Calculated properties

Compound & Space group & System & Method & Remark & Result & measured \\
\hline
Pb$_{4}$S$_{2}$SeTe & P3m1 & - & GGA-PBEsol & - & elastic stiffness c44 10.10 GPa & - \\
La$_{5}$P$_{4}$Sb & C2/m & - & vdW-DF-cx & doubtful: the average over energy may be far from the value at the Fermi level itself, and can even change the other way & electronic DOS in a window of about ±0.2 eV centered on the Fermi energy 0.165 states/eV per atom & - \\
C$_{6}$H$_{16}$ClIN$_{2}$Zn & C2/c & at 3 GPa & rVV10 & - & V/N 9.1 A^3/atom & C6H16ClIN2Zn (C2/c) at ambient pressure: volume = 10.90 Å³/atom (100 K, diffraction) \\
PbMg$_{2}$Se$_{2}$Te & Immm & - & r²SCAN & - & calculated VBM–CBM gap 0.99 eV & - \\
scrutinyite (plumbic oxide) & - & ε = -2.4% along [100], all other strain components zero & GGA-PBEsol & - & calculated VBM–CBM gap 0.00 eV & unstrained PbO2 (β, P42/mnm): optical gap = 1.7 eV \\
HfTa$_{2}$W$_{8}$ & C2/m & +0.75% uniaxial strain parallel to [001] & GGA-PBEsol & - & electronic DOS in a window of about ±0.4 eV centered on the Fermi energy 0.510 states/eV per atom; strain energy 0.769 meV per atom; uniaxial tensile stress (negative in compression) 2.045 GPa & - \\
In$_{6}$Se$_{5}$ & C2/m & - & r²SCAN & - & formation enthalpy -0.45 eV atom⁻¹ & - \\
Mg2Ta2O7 & C2/m & - & GGA-PBEsol & - & m$_{h}$* (harmonic average over directions) 1.586 m0; median optical transition energy 8.375 eV & - \\